Within PBE, a 2D form of WSeTe [P-3m1] (thickness 1 layer) (remark: doubtful) is found to have a valence band maximum below the vacuum level of 4.57 eV. monoclinic ZnWO4(001) (film 10.0 angstroms in thickness) was studied in HSE06@PBE, where its valence band maximum below the vacuum level equals 9.02 eV. Within PBE, c-Si(110) (H-terminated 11.6 Å slab) is found to have a valence band maximum below the vacuum level of 4.70 eV. The (100) surface plane of YNbO4 (yttrium niobium oxide) [P2_1] (film 10.2 angstroms in thickness) was studied in PBE, where its valence band maximum below the vacuum level equals 6.85 eV. Within HSE06, a 2D form of Ge3Bi3SbAs2Se12 (remark: doubtful) is found to have a valence band maximum below the vacuum level of 5.03 eV. A 2D form of Bi3SbS2Te4 was studied in PBE (remark: doubtful), where its valence band maximum below the vacuum level equals 5.03 eV. A (110)-oriented slab of InP (indium phosphide) (thickness ≈ 8 Å, Sb substituted for the outermost P) was studied in LAK, where its valence band maximum below the vacuum level equals 4.36 eV. As measured, SrTiO3 (cubic perovskite, Pm-3m) has an ionisation energy of 7.5 eV ((001) face, photoelectron spectroscopy). Within PBE, tetragonal SrTiO3(100) [I4/mcm] (film 8.2 angstroms in thickness) is found to have a valence band maximum below the vacuum level of 6.28 eV. Within PBEsol, the (100) surface of In2GaP3 [I-4m2] (6.1 Å film) is found to have a valence band maximum below the vacuum level of 5.17 eV. Within LDA, ordered Sn0.25Ge0.75(11-20) [R3m] (H-terminated 8.3 Å slab) is found to have a valence band maximum below the vacuum level of 4.50 eV. A 2D form of GaS (gallium sulfide) (in-plane strain ε_xx = ε_yy = +1.2%) was studied in TPSS, where its valence band maximum below the vacuum level equals 6.24 eV. The (110) surface plane of vaesite (NiS2) (film 3.9 angstroms in thickness) was studied in revPBE, where its valence band maximum below the vacuum level equals 5.34 eV. A 2D form of BC15 (two dopants in close proximity) was studied in WC, where its valence band maximum below the vacuum level equals 5.48 eV. Within PBEsol, a sheet of GeSb2Te4 (remark: doubtful) is found to have a valence band maximum below the vacuum level of 4.52 eV. ordered In0.5Ga0.5P(11-20) [P3m1] (film 6.0 angstroms in thickness) was studied in HSE06@PBE, where its valence band maximum below the vacuum level equals 5.94 eV. Within LDA, a 2D form of BN [P-6m2] (5-layer) is found to have a valence band maximum below the vacuum level of 6.03 eV.